First-principles data

Formula	Space group	System	Method	Calculated VBM–CBM gap [eV]	expt.
rhombohedral BaPbI	R-3m	ultrathin sheet, layer number N = 1	DFT (LDA)	0.00	-
(110) cubic ordered CoGa₀.₅Al₀.₅ surface	Fm-3m	4.0 Å thick film	hybrid DFT (HSE06)	0.00	-
triclinic ordered ZnSnP₀.₅As₁.₅	P1	-	DFT (r2SCAN)	0.56	-
(11-20) trigonal Mg₃Pd₄Al₂ surface	P-3m1	8.7 Å thick film	HSE03	0.00	-
rhombohedral Pt₃Te₈	R-3	-	HISS	0.00	-
Li2O	P42/mnm	-	evGW0@r2SCAN	6.11	Li2O (Fm-3m): band gap 8.0 eV
TiRuSi	Pnma	(100) surface, 9.0 Å film	HISS	0.00	-
Ga3AlP3Sb	R3m	(11-20) surface, 9.9 Å film	hybrid DFT (HSE06)	1.10	-
Co₅Ni₂	-	(001)-cut slab, film thickness ~11 Å, {210}-oriented with respect to the parent cubic axes	HISS	0.00	-
(11-20) trigonal CdBiSb surface	P3m1	10.6 Å thick film	hybrid DFT (HSE06)	0.00	-
Al6S2OSe6	Imm2	-	hybrid DFT (HSE06)	3.84	-
(11-20) rhombohedral Au₂SnSb₂ surface	R-3m	8.2 Å thick film	hybrid DFT (HSE06)	0.00	-
(110) tetragonal Hf₂RuRh surface	P4/mmm	4.5 Å thick film	DFT-PBEsol	0.00	-
monoclinic AgSbSe₃	C2/m	-	vdW-DF3-opt1	0.00	-
orthorhombic ordered Mg₀.₅Hg₀.₅Se	Pna2₁	-	hybrid DFT (HSE06)	1.71	-
(100) tetragonal MgNi₂Si₂ surface	I4/mmm	7.6 Å thick film	HSE12s	0.00	-
(11-20) rhombohedral La₂SbSe surface	R-3m	4.4 Å thick film	hybrid DFT (HSE06)	0.00	-
(110) tetragonal Ni₄Si surface	I4/m	15.3 Å thick film	WC	0.00	-
hexagonal Y₃CuAl₃Ge₂	P-62m	-	DFT (LDA)	0.00	-
(100) orthorhombic Hf₃NbCN₂ surface	Imm2	11.1 Å thick film	hybrid DFT (HSE06)	0.00	-
monoclinic BaCuBSe₃	C2/m	-	vdW-DF	1.10	-
(100) orthorhombic ordered Mg₀.₅Zn₀.₅O surface	Pna2₁	11.3 Å thick film	hybrid DFT (HSE06)	3.59	Mg0.5Zn0.5O (alloy): band gap 4.5 eV (film, metastable solid solution)
orthorhombic TiIrO₄	Pmn2₁	-	DFT (LDA)	0.00	-
ZrAuIn	-	(10-10) film, about 12 Å thick (on the ordered crystal's own axes), with Ag for the outermost Au	rMS-RPBEl	0.00	-